HfO8Ti2Zr in I-4m2, neutral Hf_Ti (site 2 of 2), 36-atom cell
functional: r2SCAN meta-GGA
theoretical largest gap near EF: 4.152 eV
theoretical gap between the highest occupied and lowest unoccupied levels: 4.152 eV

rutile magnesium fluoride, neutral H_i, 24-atom cell
functional: HSEsol
remark: doubtful
theoretical largest gap near EF: 3.982 eV
experimental value: undoped MgF2 (P42/mnm): band gap = 12.0 eV

Al2As5In3 in R3m, (11-20)-oriented surface, 8.4 Å film
functional: r2SCAN meta-GGA
average nearest-neighbor distance ⟨dNN⟩: 2.527 Å
separation of the film's two opposite outermost atomic planes: 7.136 Å
minimum distance between any two atoms: 2.413 Å

rutile-type zirconia in P42/mnm, (100)-oriented surface, 9.7 Å film
functional: MS2
theoretical band gap Eg: 4.25 eV
experimental value: bulk ZrO2 (P21/c): band gap = 5.5 eV

Hf4N5Ti in I4/mmm, Nb_Hf (site 2 of 2), 1 in 20
functional: PET-OMat-S (machine-learned potential)
ΔE_sub: 1.47 eV

Pd2Ni3, (100) film, about 7 Å thick ({211} on the underlying cubic axes), with Au for the outermost Pd
functional: PW91
density of states N(E) averaged over approximately EF ± 0.2 eV: 1.655 states/eV per atom
spin polarisation near the Fermi level: -77.91 %
largest local spin magnetic moment μ_spin: 0.701 μB

STe2Zr3 in R32
functional: r2SCAN meta-GGA
Hill shear modulus: 63.18 GPa
Hill Young's modulus EH: 158.9 GPa
frequency of the highest optical mode at Γ in the computed cell: 253.9 1/cm
energy relative to the composition-weighted average of ZrTe and ZrS in their P-6m2 forms: 117.4 meV per atom

Au2Pb in C2/m, Ag_Au (6-fold site), under +2.4% of biaxial strain in the (110) plane, 1 in 24
functional: DFT (PBEsol)
b: 5.759 Å

CdSb4 in P21/c, (001)-oriented surface, 9.1 Å film
functional: DFT (PBE)
density of states N(E) averaged over approximately EF ± 0.2 eV: 0.183 states/eV per atom

InKTe2 in I4/mcm, neutral V_Te, 32-atom cell, from the pure elements
functional: DFT (PBEsol)
defect formation enthalpy ΔHf: 1.77 eV

O6ReTc in P4/mmm
functional: r2SCAN meta-GGA
density of states N(E) averaged over approximately EF ± 0.4 eV: 0.244 states/eV per atom

C5GeSi4 in I-4, Sb_Ge, 1 in 4
functional: optB88-vdW
remark: doubtful: it includes the strain energy of another functional's geometry
ΔE_sub: 3.02 eV

MoSSe in Imm2, two-dimensional crystal, 1 layer
functional: PBE+D3(BJ)
average nearest-neighbor distance ⟨dNN⟩: 2.442 Å
vertical distance between the top and bottom atoms: 3.390 Å
lattice parameter a: 3.217 Å
b: 5.565 Å

Ag3Sn in Pmmn, (100) surface, 9.6 Å film
functional: DFT (PBE)
surface energy σ: 0.55 J/m^2

AuCuSn2 in P-3m1, (10-10)-oriented surface, 7.3 Å film
functional: PBE+D3
remark: doubtful: it includes the strain energy of another functional's geometry
surface energy σ: 1.07 J/m^2

magnesium metagermanate ilmenite
functional: GW (G₀W₀@PBE)
theoretical band gap Eg: 5.83 eV
experimental value: MgGeO3 (Pbca): optical gap = 5.68 eV (polycrystal, 295 K, diffuse reflectance)

Lu3ScGa2Al2O12 in R3
functional: SevenNet-0 (machine-learned potential)
Hill shear modulus: 76.28 GPa
Hill Young's modulus EH: 196.5 GPa
single-crystal elastic constant C11: 313.6 GPa
single-crystal elastic constant C12: 152.8 GPa
single-crystal elastic constant C13: 87.03 GPa
single-crystal elastic constant C33: 185.2 GPa

tungsten disulfide (WS2), As_S in a sheet, 7.14% As
functional: r2SCAN meta-GGA
electron work function: 5.96 eV

titanium diantimonide (TiSb2) in I4/mcm, (101)-oriented surface, 8.7 Å film
functional: DFT-LDA
remark: doubtful: it includes the strain energy of another functional's geometry
surface energy σ: 1.21 J/m^2

K2NbO6Ta in P4mm, Mo_Ta, 1 in 4
functional: DFT (PBE)
lattice parameter a: 4.005 Å
lattice parameter c: 8.197 Å
average distance from the dopant site to its 6 nearest neighbors: 1.985 Å
volumetric strain based on volume per atom: -0.599 %

cubic Laves phase MgZn2, neutral Zn_Mg, 24-atom cell
functional: DFT (PBE)
density of states N(E) averaged over approximately EF ± 0.4 eV: 0.301 states/eV per atom

CHf2N3Zr2 in R3m, (11-20)-oriented surface, 6.4 Å film
functional: r2SCAN meta-GGA
electron work function: 3.15 eV

tetrapalladium sulfide (Pd4S) in P-421c, (100)-oriented surface, 10.2 Å film
functional: PET-MAD-S 1.6 (machine-learned potential)
surface energy σ: 1.43 J/m^2

NbSe4W in P-6m2, Sb_W, 1 in 4
functional: PET-OMAD-S (machine-learned potential)
remark: doubtful: it includes the strain energy of another functional's geometry
ΔE_sub: 3.75 eV

CdMgS3SeZn2 in Cm
functional: r2SCAN meta-GGA
formation energy from the elements: -1.05 eV per atom

SSeSn2 in Amm2
functional: rev-vdW-DF2
atomic volume: 25.5 Å3/atom

hexagonal gadolinium chloride, (0001)-oriented surface, 8.1 Å film
functional: DFT (PBE)
valence band maximum below the vacuum level: 7.18 eV

W2MoS3Se3 in Cm, sheet, 1 layer
functional: PBE+D3(BJ)
cleaving energy: 0.54 J/m^2

rock-salt ScN in Fm-3m, (001) surface, 8.9 Å film
functional: PET-OMat-S (machine-learned potential)
surface energy σ: 1.16 J/m^2

orthorhombic germanium monosulfide in Pnma, two-dimensional crystal, 2 layers
functional: DFT (PBE)
remark: doubtful
electron effective mass: 0.39 mₑ

MgZnSe2 in P3m1, Br substituting for Se (site 2 of 6), 1 in 18
functional: DFT (PBE)
lattice parameter a: 4.170 Å
lattice parameter c: 20.53 Å
average distance from the dopant site to its 4 nearest neighbors: 2.804 Å
volumetric strain based on volume per atom: 2.117 %

C3Si2Zr5 in C2/m
functional: DFT-LDA
lattice parameter a: 5.682 Å
b: 3.281 Å
lattice parameter c: 16.15 Å